Computed values

## Ni$_3$Pt [Cmmm, no. 65]
WC results
density of states within about 0.2 eV of the Fermi level: 1.616 states/eV per atom
spin polarisation near the Fermi level: -66.89 %
largest spin moment on one atom: 0.761 μB

## α-zirconium
DFT (r2SCAN) results
density of states within about 0.2 eV of the Fermi level: 0.851 states/eV per atom
mean Fermi velocity: 3.755 10⁵ m/s
shear modulus (Hill average): 40.36 GPa
Young's modulus (Hill average): 106.1 GPa
elastic constant C11: 152.2 GPa
elastic constant C12: 65.33 GPa
measured: shear modulus 36 GPa (hcp, polycrystal, commercially pure grade 702, may contain Hf), Young's modulus 94.5 GPa (hexagonal, 298 K), C11 143.4 GPa (single crystal, ultrasonic), C12 72.8 GPa (hcp, single crystal, 298 K)

## K$_2$PdF$_4$ (potassium tetrafluoropalladate(II)) [I4/mmm, no. 139], on the lattice of K2NiF4
DFT-PBE results
density of states within about 0.2 eV of the Fermi level: 0.272 states/eV per atom

## Sn$_2$Ag$_3$Ni$_3$ [Pmm2, no. 25], +1.6% uniaxial strain along [001]
DFT (LDA) results
density of states within about 0.2 eV of the Fermi level: 0.619 states/eV per atom

## Fe5Pd2PtNi2 [P4mm]
rSCAN results
density of states within about 0.2 eV of the Fermi level: 0.686 states/eV per atom
spin polarisation near the Fermi level: -60.40 %
largest spin moment on one atom: 3.165 μB

## Ru$_2$YGe$_2$ [I4/mmm, no. 139]
DFT-PBEsol results
density of states within about 0.2 eV of the Fermi level: 0.550 states/eV per atom

## Ru$_2$WTa [Pmmm, no. 47]
PW91 results
density of states within about 0.2 eV of the Fermi level: 1.098 states/eV per atom
mean Fermi velocity: 4.119 10⁵ m/s

## MoW$_2$HfN$_4$ [P$\bar{6}$m2, no. 187]
DFT-PBE results
density of states within about 0.2 eV of the Fermi level: 0.390 states/eV per atom

## Ta2SiGe [Pmmm]
DFT-PBE results
density of states within about 0.2 eV of the Fermi level: 0.442 states/eV per atom
mean Fermi velocity: 7.285 10⁵ m/s

## cubic lanthanum titanium trioxide [Pm$\bar{3}$m, no. 221], at 4 GPa
PBE+U results
density of states within about 0.2 eV of the Fermi level: 0.410 states/eV per atom

## W$_3$V$_2$Zr [Cmmm, no. 65], on the lattice of TaV2W3
DFT-PBE results
density of states within about 0.2 eV of the Fermi level: 0.876 states/eV per atom

## Se [Pmma], +1.5% biaxial strain in the (001) plane
r2SCAN+D4 results
density of states within about 0.2 eV of the Fermi level: 0.465 states/eV per atom
mean Fermi velocity: 10.19 10⁵ m/s

## CSi$_3$ [Cmcm, no. 63]
DFT (r2SCAN) results
density of states within about 0.2 eV of the Fermi level: 0.078 states/eV per atom
shear modulus (Hill average): 98.20 GPa
Young's modulus (Hill average): 236.7 GPa
Poisson's ratio (Hill average): 0.205
Vickers hardness (empirical estimate): 14.83 GPa
longitudinal speed of sound in a polycrystal: 9.922 km/s

## Ti$_6$BC$_3$ [Amm2, no. 38]
DFT (r2SCAN) results
density of states within about 0.2 eV of the Fermi level: 0.797 states/eV per atom

## TiN (titanium nitride)
revPBE results
density of states within about 0.2 eV of the Fermi level: 0.441 states/eV per atom
mean Fermi velocity: 6.794 10⁵ m/s
shear modulus (Hill average): 182.2 GPa
Young's modulus (Hill average): 445.9 GPa
elastic constant C11: 559.5 GPa
elastic constant C12: 123.4 GPa
measured: shear modulus 173 GPa (Brillouin scattering), Young's modulus 450 GPa (298 K), C11 625 GPa (cubic), C12 165 GPa (cubic)

## CGeSi6 [P3m1]
DFT-PBEsol results
density of states within about 0.2 eV of the Fermi level: 0.101 states/eV per atom